Computed values

Task: estimate the r2SCAN meta-GGA result for Mg₂AsP₇ (space group P1, triclinic) (remark: without LO-TO splitting).
Answer: maximum zone-center phonon frequency (no LO-TO splitting) 481 cm⁻¹

Q: What does r2SCAN meta-GGA give for magnesium metavanadate (MgV₂O₆) (space group C2/m, monoclinic) (ε_[100] = -3.6%, uniaxial) (remark: doubtful: a label or description may not fit the structure that was computed; without LO-TO splitting)?
A: The maximum zone-center phonon frequency (no LO-TO splitting) is 1008 cm⁻¹.
Measurements on unstrained MgV2O6 (monoclinic brannerite-type, C2/m) find a highest zone-centre phonon of 922 cm⁻¹ (powder, 300 K, Raman).